According to r2SCAN meta-GGA, SrLaMo (Pbcm, No. 57) has a formation enthalpy of 0.1 eV atom⁻¹.
According to r2SCAN+rVV10, LaNbS4 (Fmm2) has a formation enthalpy of -1.4 eV atom⁻¹.
At the r2SCAN meta-GGA level, BaAlRhO4 (Pc, No. 7) shows a formation enthalpy of -2.3 eV atom⁻¹.
According to r2SCAN+U+rVV10, Ta2VO7 (Cc) has a formation enthalpy of -2.9 eV atom⁻¹.
At the r2SCAN meta-GGA level, Ti2VN3 (P2/c, No. 13) shows a formation enthalpy of -1.7 eV atom⁻¹.
According to r2SCAN meta-GGA, aragonite CaCO3 (Pnma) has a formation enthalpy of -2.4 eV atom⁻¹. Experimentally, it has a formation enthalpy of -1207.1 kJ/mol (aragonite, 298 K).
At the r2SCAN meta-GGA level, TiNbMn3Al (P63mc, No. 186) shows a formation enthalpy of -0.2 eV atom⁻¹.
At the r2SCAN+U level, CuFeO2 (P41212, No. 92) shows a formation enthalpy of -1.2 eV atom⁻¹. Experimentally, CuFeO2 (R-3m) has a formation enthalpy of -127.3 kcal/mol (single crystal, 298 K).
At the r2SCAN meta-GGA level, Cu4GeO4 (P4/mmm, No. 123) shows a formation enthalpy of -0.6 eV atom⁻¹.
According to r2SCAN meta-GGA, ReIrAl4 (Cmmm, No. 65) has a formation enthalpy of -0.7 eV atom⁻¹.
At the r2SCAN meta-GGA level, W4Fe2Ge (P4/nmm, No. 129) shows a formation enthalpy of 0.0 eV atom⁻¹.
According to r2SCAN+rVV10, Sc2MgGeP4 (R-3m, No. 166) has a formation enthalpy of -0.8 eV atom⁻¹.
According to r2SCAN meta-GGA, Al2SiO5 (C2/c, No. 15) has a formation enthalpy of -3.2 eV atom⁻¹. Experiment gives Al2SiO5 (sillimanite, Pnma) a formation enthalpy of -2589.1 kJ/mol (298 K).
According to r2SCAN meta-GGA, SrScRhS4 (P21/m, No. 11) has a formation enthalpy of -1.6 eV atom⁻¹.
At the r2SCAN+U level, CaMn8Fe15O32 (P-1, No. 2) shows a formation enthalpy of -1.8 eV atom⁻¹.
According to r2SCAN+U+rVV10, CrSnSeO4 (P1) has a formation enthalpy of -1.7 eV atom⁻¹.
At the r2SCAN meta-GGA level, BaInAlSi (I4/mmm, No. 139) shows a formation enthalpy of -0.3 eV atom⁻¹.
At the r2SCAN meta-GGA level, Sr2Al2O5 (Ima2) shows a formation enthalpy of -3.2 eV atom⁻¹.
At the r2SCAN meta-GGA level, PaMn2GaGe (I4mm) shows a formation enthalpy of -0.4 eV atom⁻¹.
According to r2SCAN meta-GGA, La3NiAlSe7 (P63, No. 173) has a formation enthalpy of -1.8 eV atom⁻¹.
At the r2SCAN meta-GGA level, Ta3Te (C2/m, No. 12) (NM calculation) shows a formation enthalpy of -0.1 eV atom⁻¹.
According to r2SCAN meta-GGA, Ti2CO (R-3m, No. 166) has a formation enthalpy of -2.0 eV atom⁻¹.
According to r2SCAN+U, Ca4V3O7 (R-3, No. 148) has a formation enthalpy of -2.8 eV atom⁻¹.
At the r2SCAN+rVV10 level, PtGeSe (Pmn21) shows a formation enthalpy of -0.6 eV atom⁻¹.
According to r2SCAN meta-GGA, SrGa2GeN4 (P21, No. 4) has a formation enthalpy of -0.5 eV atom⁻¹.
According to r2SCAN meta-GGA, Mn2AuGa (Fm-3m, No. 225) has a formation enthalpy of -0.2 eV atom⁻¹.
At the r2SCAN meta-GGA level, MgMn3CoNi3 (Pmmm, No. 47) shows a formation enthalpy of -0.2 eV atom⁻¹.
According to r2SCAN meta-GGA, Fe2TiGa (I4/mmm) has a formation enthalpy of -0.2 eV atom⁻¹.
At the r2SCAN meta-GGA level, Y4Ge (P21/c, No. 14) shows a formation enthalpy of -0.4 eV atom⁻¹.
According to r2SCAN meta-GGA, Ba3Ni3As4 (C2/m, No. 12) has a formation enthalpy of -0.9 eV atom⁻¹.
At the r2SCAN meta-GGA level, Heusler Co2VGa shows a formation enthalpy of -0.3 eV atom⁻¹. As measured, it has a formation enthalpy of -113.6 kJ/mol (powder, 298 K, high-temperature direct synthesis calorimetry).
According to r2SCAN meta-GGA, MgSnP2 (P21/c, No. 14) has a formation enthalpy of -0.3 eV atom⁻¹.